SnCdCs2Br6 (space group Fm-3m) by MS2 => computed E_gap 1.36 eV
Sn2RbCsO3 (space group R-3m) by HSE => unit-cell parameter a 6.152 Å, c-axis length 16.33 Å, theoretical density 4.689 g/cm³, avg. NN distance rNN 2.366 Å, distance from tin to the closest atom in its first coordination shell 2.048 Å, maximum first-shell Sn–neighbour separation r_max 2.048 Å
FeRuTiGe (space group F-43m) by SevenNet-0 (machine-learned potential) => volume 13.3 A^3/atom
AgCaAsO4 (space group I-4) by GGA-PBEsol => heat of formation -1.53 eV atom⁻¹
Rh3InSr2O8 (space group R3m) by SevenNet-l3i5 (machine-learned potential) => volume 14.5 A^3/atom
barium trisulfide (BaS3) (space group P-42_1m), under biaxial strain of +1.5% in the (001) plane, other dimensions fixed by revPBE0 => computed min. direct gap 3.293 eV; vs experiment: BaS3 (P-421m): optical gap 2.6 eV (give or take 0.1, at room temperature, from a Tauc plot of transmittance, on a polycrystalline film)
Ti3FeIrGa3 (space group P-6) by SevenNet-l3i5 (machine-learned potential) => speed of sound (shear waves, polycrystal) 1.724 km/s, Debye characteristic temperature from elastic data 236.3 K
Au2CuSbSe4 (space group I-4) by LDA (remark: doubtful: it includes the strain energy of another functional's geometry) => heat of formation 0.03 eV atom⁻¹